* YPtP in F-43m: PET-OMAD-S (machine-learned potential) average volume per atom 20.1 Å³/atom
* LiGaO2 in I41/amd: r2SCAN average volume per atom 8.7 Å³/atom [observed: LiGaO2 (Pna21): volume 10.75 Å³/atom (diffraction)]
* hcp Mg in P63/mmc: PBEsol average volume per atom 22.5 Å³/atom [observed: volume 23.24 Å³/atom (diffraction)]
* rock-salt CaSe: PBEsol average volume per atom 25.4 Å³/atom
* ordered Ge0.75Si0.25 in P-4m2, tetragonal: MS2 average volume per atom 22.1 Å³/atom
* GaB3As4 in P-43m: PET-OMAD-S (machine-learned potential) average volume per atom 15.7 Å³/atom
* mercury zinc selenide (Hg2ZnSe3) in P3m1, trigonal: LDA average volume per atom 25.7 Å³/atom
* BaAu2 in P6/mmm, +0.5% biaxial strain in the (10-10) plane: optB88-vdW average volume per atom 28.5 Å³/atom [observed: unstrained BaAu2 (P6/mmm): volume 27.44 Å³/atom (diffraction)]
* ordered Cd0.25Hg0.75S in P-43m, cubic: PET-OMAD-S (machine-learned potential) average volume per atom 25.2 Å³/atom
* Ti3AlB in Pm-3m: PBEsol average volume per atom 15.2 Å³/atom
* ordered Al0.75In0.25P in P-43m, cubic: PBEsol average volume per atom 21.6 Å³/atom
* ordered Si0.5Ge0.25Sn0.25 in P-4m2, tetragonal: GFN1-xTB (tight binding) average volume per atom 24.9 Å³/atom
* MgGeN2 in P3m1: SevenNet-l3i5 (machine-learned potential) average volume per atom 12.3 Å³/atom
* cubic double perovskite Ba2MgWO6: MACE-MPA-0 (machine-learned potential) average volume per atom 13.9 Å³/atom [observed: volume 13.32 Å³/atom (diffraction)]
* CsCl-type CsBr, under 8 GPa: PET-OMAD-S (machine-learned potential) average volume per atom 29.3 Å³/atom
* NiAs-type SnCu in P63/mmc: PET-OMAD-S (machine-learned potential) average volume per atom 18.2 Å³/atom [observed: volume 19.33 Å³/atom (diffraction)]